Simulation summary

According to DFT (LDA), wurtzite zinc sulfide (uniaxial strain ∥ [11-20]: -1%) has a volume per atom of 19.0 Å3/atom. Measurements on unstrained ZnS (P63mc) find a volume of 19.81 Å³/atom (diffraction).

At the MACE-MPA-0 (machine-learned potential) level, AgLaOTe in #156 shows a c11 of 66.97 GPa, a c12 of 65.33 GPa, a c13 of 30.13 GPa, a c33 of 91.07 GPa and a c44 of -28.70 GPa.

At the DFT (r2SCAN) level, a nanosheet of NbS2 (niobium disulfide) (strained +1.5% along both in-plane axes) shows an electronic DOS in a window of about ±0.2 eV centered on the Fermi energy of 0.944 states/eV per atom, an E_strained − E_unstrained of 6.869 meV atom⁻¹ and an average in-plane stress (tensile positive) of 2.163 N/m.

At the PET-OMAD-S (machine-learned potential) level, Cd4TeSe3 in P-43m shows a polycrystalline P-wave velocity of 3.409 km s⁻¹, a polycrystalline transverse sound velocity of 1.574 km s⁻¹ and a θ_D from elastic constants of 170.6 K.